Computed values

* KSbSe2 in P-1: vdW-DF3-opt2 atomic volume 30.1 Å^3/atom [expt.: volume 30.48 Å³/atom (diffraction)]
* cubic lithium zinc nitride in #216: B3LYP atomic volume 9.9 Å^3/atom [expt.: volume 9.67 Å³/atom (diffraction)]
* orthorhombic iridium diselenide in #62: LAK atomic volume 20.6 Å^3/atom [expt.: volume 19.35 Å³/atom (diffraction)]
* cubic ferrosoferric oxide: PBEsol, at 300 K with vibrations, on the crystal relaxed again in that atomic volume 10.2 Å^3/atom [expt.: volume 10.57 Å³/atom (diffraction)]